With HSE06 hybrid DFT, we obtain for the YScCu2Ga2 (11-20) surface (P-3m1, No. 164) (6.4-Å-thick slab) a calculated band-gap energy of 0.0 eV.
Calculations on a thin film exposing the (001) face of TiMoAl4 (thickness ≈ 12 Å, indexed as {001} in the underlying tetragonal cell, Ni substituted for the outermost Ti) with MS1 yield a calculated band-gap energy of 0.0 eV.
With mBEEF, we obtain for the (010) surface of Mg8Au3Sn2 (Cmmm) (6.8 Å film) a calculated band-gap energy of 0.0 eV.
Calculations on the (110) surface of Hf2Au3 (I4/mmm) (4.9 Å film) with HISS yield a calculated band-gap energy of 0.0 eV.
With v2-sregTM, we obtain for Ta4Nb3 (R-3m, No. 166) a calculated band-gap energy of 0.0 eV.
With HSEsol, we obtain for the SrAc2S2H4 (100) surface (I4/mmm, No. 139) (6.2-Å-thick slab) a calculated band-gap energy of 1.4 eV.
Calculations on titanium orthosilicate (Pmmm, No. 47) with DFT-LDA yield a calculated band-gap energy of 1.1 eV.
Calculations on Mg2InAsN4 (Pmn2_1, No. 31) with DFT-LDA yield a calculated band-gap energy of 1.6 eV.
With HSE12s, we obtain for YNiZn3 (P21/m) a calculated band-gap energy of 0.0 eV.
Calculations on a sheet of CdSbI (P21/m) (1 layer) with HSE06+D3(BJ) yield a calculated band-gap energy of 1.0 eV.
With MS-PBEl, we obtain for the Mg3PdAl3Ge2 (10-10) surface (P-62m, No. 189) (5.8-Å-thick slab) a calculated band-gap energy of 0.0 eV.
With TASK, we obtain for Pb3Mg2Se2Te3 (Immm) a calculated band-gap energy of 2.0 eV.
With HISS, we obtain for Co3Pd (P6_3/mmc, No. 194) a calculated band-gap energy of 0.0 eV.
Calculations on CoNiInSb (Pmma, No. 51) with AM05 yield a calculated band-gap energy of 0.0 eV.
With GGA-PBEsol, we obtain for YScTa2O8 (P2, No. 3) a calculated band-gap energy of 4.1 eV.
With MVS, we obtain for the YNi4P2 (001) surface (P4_2/mnm, No. 136) (5.3-Å-thick slab) a calculated band-gap energy of 0.0 eV.
With HSE06 hybrid DFT, we obtain for Fe5Pt (R-3m, No. 166) (remark: not the ground state) a calculated band-gap energy of 0.0 eV.
Calculations on the calcium nitride (11-20) surface (P-3m1, No. 164) (11.5-Å-thick slab) with HSEsol yield a calculated band-gap energy of 1.5 eV. Experiment gives bulk Ca3N2 (α, anti-bixbyite, Ia-3) a band gap of 1.55 eV.
With GGA-PBEsol, we obtain for Ti12Al6C5N (P-31m) a calculated band-gap energy of 0.0 eV.
With HSE06 hybrid DFT, we obtain for the Ca2MgWN4 (110) surface (Pmn2_1, No. 31) (9.5-Å-thick slab) a calculated band-gap energy of 2.9 eV.
With HSE12, we obtain for the ScNbGe (001) surface (I4/mmm, No. 139) (7.4-Å-thick slab) a calculated band-gap energy of 0.0 eV.
Calculations on niobium oxide dibromide (C2, No. 5) with r2SCAN+D3(BJ) yield a calculated band-gap energy of 1.1 eV.
With r2SCAN+D3(BJ), we obtain for TaNb2WS8 (Imm2, No. 44) a calculated band-gap energy of 0.0 eV.
With HSE06 hybrid DFT, we obtain for the YTaN2O (110) surface (Pmc2_1, No. 26) (12.5-Å-thick slab) a calculated band-gap energy of 3.5 eV. Experiment gives bulk YTaN2O (alloy, Pnma) a band gap of 2.1 eV (diffuse reflectance).